[WC] trigonal ScInAlN3 (P3m1), under biaxial strain of -0.5% in the (0001) plane: volume = 10.6 Å³/atom
[PBEsol] CaCdTe2Se8 (I-4), at 4 GPa: volume = 24.5 Å³/atom
[PBE+U] CaMn2F10 (C2): volume = 15.2 Å³/atom
[MACE-MPA-0 (machine-learned potential)] tetragonal MnFeCo6 (P4/mmm), at a pressure of 6 GPa: volume = 10.8 Å³/atom
[GFN1-xTB (tight binding)] indium monophosphide: volume = 26.7 Å³/atom; vs experiment: volume = 25.03 Å³/atom (diffraction)
[MACE-MPA-0 (machine-learned potential)] orthorhombic Ag2PdO2 (Immm), under biaxial strain of +3.6% in the (001) plane: volume = 14.7 Å³/atom; vs experiment: unstrained Ag2PdO2 (Immm): volume = 13.56 Å³/atom (diffraction)
[LDA] SnSe (P4/nmm): volume = 26.2 Å³/atom; vs experiment: SnSe (Fm-3m): volume = 27.27 Å³/atom (diffraction)
[MACE-MPA-0 (machine-learned potential)] WMn (Pm-3m): volume = 13.3 Å³/atom
[PBEsol] cubic TiNbRu2 (Fm-3m): volume = 14.8 Å³/atom
[r2SCAN] orthorhombic CsLuTi2O6 (Amm2): volume = 12.8 Å³/atom
[r2SCAN] monoclinic ordered Si0.5Ge2.5N4 (Pm): volume = 12.0 Å³/atom
[PBE] NaYPd10 (P6/mmm): volume = 18.3 Å³/atom
[PBE] tetragonal BaTiO3 (P4mm), at 4 GPa: volume = 13.0 Å³/atom; vs experiment: BaTiO3 (P4mm) at ambient pressure: volume = 12.86 Å³/atom (diffraction)
[r2SCAN] rhombohedral ordered Ga0.5Al0.5N (R3m), R3m ordering, 38% unlike pairs: volume = 10.9 Å³/atom
[PBE] orthorhombic Sc3NiB4 (Immm): volume = 13.0 Å³/atom
[PBE] rhombohedral ordered Cd0.2Zn0.8O (R3m): volume = 13.3 Å³/atom
[PET-OMat-S (machine-learned potential)] CsRbGe2Cl6 (P4/mmm): volume = 30.2 Å³/atom
[PBEsol] Cu3TaTe3Se (R3m), +1.2% biaxial strain in the (10-10) plane: volume = 24.8 Å³/atom
[r2SCAN+D3(BJ)-ATM] InOF (Fddd): volume = 12.6 Å³/atom; vs experiment: volume = 12.48 Å³/atom (diffraction)
[WC] monoclinic Sb4P3I3 (Pm), at a pressure of 4 GPa: volume = 26.4 Å³/atom
[SCAN] B2 CoFe (Pm-3m): volume = 11.4 Å³/atom; vs experiment: volume = 11.66 Å³/atom (diffraction)
[vdW-DF2] rhombohedral Li2CdZnF6 (R3), under biaxial strain of -1.5% in the (11-20) plane: volume = 11.5 Å³/atom
[PBE] LiInO2 (I41/amd): volume = 11.4 Å³/atom
[r2SCAN] palladium: volume = 15.1 Å³/atom; vs experiment: volume = 14.75 Å³/atom (diffraction)